First-principles data

Crystal; Symmetry; Method; Atomic volume [Å³ per atom]; experimental value
MgFe3Rh4; No. 166; DFT-r2SCAN; 13.7; -
ZrRuSb; No. 216; DFT-r2SCAN; 21.0; -
Y2Mg3Cu4; C2/m; DFT-r2SCAN; 19.1; -
LaCe2AcN4; No. 10; DFT-r2SCAN; 17.9; -
ZnBeSe2; No. 160; DFT-r2SCAN; 20.0; -
C5H5NIBr; No. 2; r2SCAN+rVV10; 14.1; volume = 14.92 Å³/atom (295 K, diffraction)
Ta2V4Ge3C3; No. 15; DFT-r2SCAN; 12.5; -
Cs3MoCl6; No. 163; r2SCAN+U+rVV10; 39.5; -
CaC2O4N4H6; No. 14; r2SCAN+rVV10; 9.4; volume = 9.76 Å³/atom (diffraction)
Cs3PO4; Pnma; DFT-r2SCAN; 22.1; -
Sr3N; P63/mcm; r2SCAN+rVV10; 37.0; -
Mn5GeBr12; No. 12; r2SCAN+U+rVV10; 27.3; -
SrSnSe3; No. 62; r2SCAN+rVV10; 25.8; -
CaZn4Al2; I4/mmm; DFT-r2SCAN; 17.0; -
Sr3LaMn4O12; No. 111; r2SCAN+U; 11.3; -
CaAgAu2Zn4; R-3m; DFT-r2SCAN; 18.3; -
SrCu3; No. 194; DFT-r2SCAN; 19.7; -
Hf2RhCu; No. 123; DFT-r2SCAN; 17.0; -
Mg7Ti; No. 225; DFT-r2SCAN; 21.8; -
NiICl; No. 12; r2SCAN+U+rVV10; 25.1; -
C24H26N4O6S2; No. 2; r2SCAN+rVV10; 9.2; -
Rb2AgSb; No. 63; r2SCAN+rVV10; 36.9; -
C6H8ClNO; P21/c; r2SCAN+rVV10; 9.5; volume = 9.85 Å³/atom (173 K, diffraction)
CsNpCl6; No. 166; r2SCAN+U; 33.6; -
CaAs2O6; No. 15; DFT-r2SCAN; 12.0; -
Fe2(SO4)3 (ferric sulfate); No. 14; r2SCAN+U; 12.3; volume = 12.11 Å³/atom (diffraction)
Sc3Cr2Mn7; C2; DFT-r2SCAN; 16.9; -
BaCuGe3; No. 107; DFT-r2SCAN; 21.2; -
Na5GeP3; P21/c; DFT-r2SCAN; 21.4; -
Ba2Ag2Au; No. 12; DFT-r2SCAN; 32.1; -
ZnInCl3; P1; r2SCAN+rVV10; 26.4; -
ZrCrRuAl; No. 216; DFT-r2SCAN; 15.7; -